When LaPt [Cmcm, No. 63] is calculated with hybrid DFT (HSE06), the V/N is 25 Å³ per atom. As measured, Zr3Al (Pm-3m) has a volume of 21.18 Å³/atom (diffraction). When L12 Zr₃Al is calculated with r2SCANh, the V/N is 21 Å³ per atom. As measured, BiTaO4 (Pnna) has a volume of 13.72 Å³/atom (diffraction). When BiTaO4 [Pnna] is calculated with vdW-DF2, the V/N is 15 Å³ per atom. Experiment gives Ce2O3 (P321) a volume of 15.80 Å³/atom (diffraction). We ran vdW-DF2 on cerium sesquioxide [P3̄m1, No. 164] and found that its V/N is 17 Å³ per atom.